Simulation summary

- rhombohedral Cd4MgSe3Te2 (R3m): PW91 V/N 32 Å³/atom
- monoclinic TiGe3O8 (C2/m): DFT-r2SCAN V/N 10 Å³/atom
- rhombohedral Nb2Ta2HfC5 (R-3m), biaxial ε∥ = -4.5%, (0001) plane: PET-MAD-S 1.6 (machine-learned potential) V/N 11 Å³/atom
- trigonal In4PAsSb2 (P3m1), biaxial ε∥ = -2.25%, (0001) plane: DFT-r2SCAN V/N 30 Å³/atom
- Heusler MnNi2Ge (Fm-3m): PET-OMat-S (machine-learned potential) V/N 12 Å³/atom
- monoclinic Zn2GeSiN4 (Pc), biaxial ε∥ = +2.25%, (001) plane: DFT-PBEsol V/N 11 Å³/atom
- GeHfO3 (Amm2), at 6 GPa: DFT-PBE V/N 14 Å³/atom
- CuPt-ordered In0.5Ga0.5P: MACE-MPA-0 (machine-learned potential) V/N 24 Å³/atom
- tetragonal Co2IrTa (P4/mmm), 15 GPa: r2SCAN+rVV10 V/N 12 Å³/atom
- orthorhombic HfSi2O6 (C222), +2% axial strain in the [010] direction: MACE-MPA-0+D3(BJ) (machine-learned potential) V/N 17 Å³/atom
- rhombohedral Cu3Ni (R-3m), biaxial ε∥ = -0.5%, (0001) plane: DFT-PBE V/N 11 Å³/atom
- monoclinic NiPd2Co (Cm): DFT-PBEsol V/N 13 Å³/atom
- fluorite-type tin dioxide: revPBE V/N 12 Å³/atom; vs experimental value: SnO2 (P42/mnm): volume = 11.91 Å³/atom (diffraction)
- brannerite-type zinc metavanadate (C2/m), 8 GPa: DFT-r2SCAN V/N 10 Å³/atom; vs experimental value: ZnV2O6 (C2) at ambient pressure: volume = 11.07 Å³/atom (diffraction)
- trigonal Al2B2N3P (P3m1): PBE+D3(BJ) V/N 10 Å³/atom
- high quartz (silica), biaxial ε∥ = +0.8%, (0001) plane: PET-MAD-S 1.6 (machine-learned potential) V/N 14 Å³/atom; vs experimental value: unstrained SiO2 (P6222): volume = 13.23 Å³/atom (diffraction)
- rock-salt TiN (Fm-3m): PW91 V/N 10 Å³/atom; vs experimental value: volume = 9.49 Å³/atom (diffraction)
- tetragonal SnTiBa2O6 (P4/mmm), biaxial ε∥ = -3%, (110) plane: PET-OMAD-S (machine-learned potential) V/N 13 Å³/atom
- monoclinic Ge2Sb2SeTe4 (Cm), biaxial ε∥ = +1.6%, (001) plane: DFT-PBEsol V/N 30 Å³/atom
- Cd2Zn3S4Se (R3m), at 0.5 GPa: DFT-PBEsol V/N 22 Å³/atom
- B1 gallium nitride, biaxial ε∥ = -4.5%, (001) plane: SevenNet-0+D3(BJ) (machine-learned potential) V/N 9 Å³/atom; vs experimental value: unstrained GaN (P63mc): volume = 11.52 Å³/atom (diffraction)
- tetragonal sodium perrhenate (I41/a): DFT-PBE V/N 15 Å³/atom
- orthorhombic ordered Ge0.5Sn0.5O2 (Cmmm): DFT-PBEsol V/N 11 Å³/atom
- cubic pyrochlore cadmium pyroniobate: DFT-PBEsol V/N 13 Å³/atom; vs experimental value: volume = 12.67 Å³/atom (diffraction)